Calculated properties

According to PBEsol, CsGaTe$_2$ (C2/c, monoclinic) (biaxially strained by -1% in the (010) plane) has a lattice parameter along the a axis of 11.71 Å, a lattice constant b of 11.95 Å, a unit-cell parameter c of 17.67 Å, a ρ of 4.985 g cm⁻³, an average nearest-neighbor distance of 2.909 Å and a minimum first-shell distance around Ga of 2.605 Å.

According to PBE+U, GdIO (Fddd, orthorhombic) has a lattice parameter along the a axis of 8.066 Å, a lattice constant b of 11.49 Å and a unit-cell parameter c of 12.28 Å.

At the r2SCAN level, HfO$_8$SiTi$_2$ (Pmmm, orthorhombic) (under 7.5 GPa) shows a lattice parameter along the a axis of 2.941 Å, a lattice constant b of 6.391 Å, a unit-cell parameter c of 6.436 Å, a ρ of 5.907 g cm⁻³ and an average nearest-neighbor distance of 1.884 Å.

At the PBE level, AuLiO (Fddd, orthorhombic) (ε_[100] = -2.25%, uniaxial) shows a lattice parameter along the a axis of 7.403 Å, a lattice constant b of 8.774 Å, a unit-cell parameter c of 9.845 Å, a ρ of 9.136 g cm⁻³, an average nearest-neighbor distance of 1.994 Å and a minimum first-shell distance around Au of 2.091 Å.

At the PBE+U level, Li4Mn5Sb3O16 (Cm) shows a lattice parameter along the a axis of 10.76 Å, a lattice constant b of 6.121 Å, a unit-cell parameter c of 9.983 Å and a cell angle beta (conventional cell) of 90.10 deg.

According to r2SCAN, LuNi2Si2 (I4/mmm) (-3% biaxial strain in the (001) plane) has a lattice parameter along the a axis of 3.773 Å, a unit-cell parameter c of 9.722 Å, a ρ of 8.363 g cm⁻³, an average nearest-neighbor distance of 2.393 Å, a minimum first-shell distance around Si of 2.262 Å and a d$_{max}$ from Si to its first coordination shell of 2.365 Å.

According to PBEsol, Ru$_3$Si$_2$ (P$\bar{6}$m2, hexagonal) has a lattice parameter along the a axis of 4.013 Å, a unit-cell parameter c of 5.169 Å, a ρ of 8.277 g cm⁻³ and an average nearest-neighbor distance of 2.412 Å.

At the PBE level, CGeSiSn (P3m1, trigonal) shows a lattice parameter along the a axis of 3.748 Å, a unit-cell parameter c of 6.237 Å, a ρ of 5.065 g cm⁻³ and an average nearest-neighbor distance of 2.117 Å.

At the PBEsol level, C$_4$V$_3$W (Pm$\bar{3}$m, cubic) shows a lattice parameter along the a axis of 4.188 Å, a ρ of 8.699 g cm⁻³ and an average nearest-neighbor distance of 2.094 Å.

At the r2SCAN level, TiW$_3$ (C2/m, monoclinic) (ε_[010] = -2%, uniaxial) shows a lattice parameter along the a axis of 9.598 Å, a lattice constant b of 4.379 Å, a unit-cell parameter c of 6.386 Å, a ρ of 15.73 g cm⁻³, an average nearest-neighbor distance of 2.702 Å and a minimum first-shell distance around W of 2.691 Å.

According to PBE+U, Ba$_2$O$_9$V$_3$ (P2$_1$, monoclinic) has a lattice parameter along the a axis of 8.639 Å, a lattice constant b of 5.913 Å, a unit-cell parameter c of 9.485 Å and a cell angle beta (conventional cell) of 114.7 deg. Experiment gives it a = 8.117, b = 5.97, c = 9.29 Å (single crystal, single-crystal diffraction, on the paper's own axes).

According to PBEsol, Mo3Ru3P2 (Pm) has a lattice parameter along the a axis of 5.061 Å, a lattice constant b of 2.965 Å, a unit-cell parameter c of 7.483 Å, a ρ of 9.656 g cm⁻³, an average nearest-neighbor distance of 2.423 Å and a cell angle beta (conventional cell) of 90.55 deg.